NbTe₄ in P4/mcc, (100) in-plane biaxial strain of +0.75%; MACE-MPA-0 (machine-learned potential); volume per atom 29.8 Å3/atom [experimental value: unstrained NbTe4 (P4/mcc): volume = 27.67 Å³/atom (diffraction)]
ordered Hg₀.₂₅Cd₀.₇₅Se₀.₅Te₀.₅ in R3m; GGA-PBEsol; volume per atom 31.3 Å3/atom
In4AlP4Sb in R3m; GGA-PBEsol; volume per atom 26.0 Å3/atom
ordered NaMg₀.₅Cd₀.₅F₃ in R3; r²SCAN; volume per atom 13.0 Å3/atom